Computed values

| Crystal | Symmetry | Case | Method | Remark | Result | expt. |
|---|---|---|---|---|---|---|
| C15 GdFe2 | Fd-3m | - | GGA-PBEsol | - | volume 15.0 Å³/atom | - |
| eulytine-type BGO | - | - | AM05 | - | lattice constant a 10.568 Å | a = 10.524 Å (diffraction) |
| Zr2InC MAX phase | P63/mmc | - | SCAN | - | volume 18.3 Å³/atom | - |
| BiMn2O5 | Pbam | - | r²SCAN0 | - | theoretical least direct gap 3.88 eV | band gap 1.2 eV (approximate value) |
| β-lead difluoride | - | - | r²SCAN-L | - | energy of formation -2.49 eV/atom | formation enthalpy -675.99 kJ/mol (β, 298.15 K) |
| PtGd | No. 62 | - | revPBE+D3 | - | lattice constant a 6.918 Å; lattice constant b 4.510 Å; lattice constant c 5.537 Å | a = 7.088, b = 4.499, c = 5.591 Å (polycrystal, diffraction, on the paper's own axes) |
| B2 TiCo | Pm-3m | - | PBE0 | - | elastic constant C33 284 GPa; elastic constant C44 118 GPa; elastic constant C66 118 GPa | C44 68 GPa (rectangular parallelepiped resonance) |
| lanthanum hexaboride | No. 221 | - | GGA-PBEsol | - | volume 10.1 Å³/atom | volume 10.26 Å³/atom (diffraction) |
| chromite (FeCr2O4) | - | - | vdW-DF-cx | - | bulk modulus 191 GPa | bulk modulus 184.8 GPa (normal spinel, literature compression study) |
| double perovskite barium gadolinium niobate | No. 87 | - | HSE | - | lattice constant a 5.979 Å; lattice constant c 8.542 Å | a = 5.996, c = 8.515 Å (powder, 295 K, combined synchrotron X-ray and neutron Rietveld refinement) |
| strontium bismuth niobate | No. 36 | - | GGA-PBEsol | - | volume 13.7 Å³/atom | volume 13.53 Å³/atom (diffraction) |
| orthorhombic holmium orthoferrite | - | - | GGA-PBE | - | static permittivity 53.0 | - |
| rutile (titania) | - | - | vdW-DF-cx | - | bulk modulus 225 GPa | bulk modulus 216 GPa (rutile) |
| post-perovskite PtCaO3 | - | - | revTPSS | - | elastic constant C33 315 GPa; elastic constant C44 68.0 GPa; elastic constant C66 90.1 GPa | - |
| gray arsenic | - | - | rev-vdW-DF2 | - | lattice constant a 3.805 Å; lattice constant c 10.603 Å | a = 3.76, c = 10.555 Å (powder, 298 K) |
| Ruddlesden-Popper Zr2Ba3S7 | No. 136 | structure relaxed with r2SCAN+rVV10 | an optimally tuned hybrid with spin-orbit coupling | - | theoretical least direct gap 1.98 eV | band gap 1.28 eV (single crystal, 295 K, photoluminescence peak) |
| K3Cr2P3S12 | P21/c | on the r2SCAN+rVV10 structure | HLE17 | - | theoretical least direct gap 1.87 eV | - |
| anti-ReO3 cuprous nitride | - | - | r²SCAN, harmonic | without LO-TO splitting | top optical phonon 668 cm-1 | Cu3N (cubic anti-ReO3, Pm-3m): highest zone-centre phonon 629.1 cm⁻¹ (film, FTIR reflectivity and transmissivity) |
| wurtzite beryllia | - | - | RPBE | - | static permittivity 7.6 | static permittivity 6.7 (ceramic) |
| orthorhombic IrV | - | - | DFT-LDA | - | spin moment of V 0.00 μB | - |
| monoclinic Sn5Cu6 | - | - | PBE0 | - | bulk modulus 88 GPa | bulk modulus 84.4 GPa (ultrasonic pulse-echo) |
| UN | Fm-3m | - | revPBE | - | net moment 0.69 μB/atom | - |
| gallium(III) arsenide | - | - | vdW-DF3-opt2 | - | bulk modulus 64 GPa | bulk modulus 75 GPa (cubic) |
| trititanic acid | No. 12 | structure relaxed with r2SCAN+rVV10 | r²SCANh | - | theoretical band gap 4.44 eV | Ti3O5(OH)2 (layered trititanate, C2/m): band gap 3.65 eV (nanostructure, UV-vis diffuse reflectance) |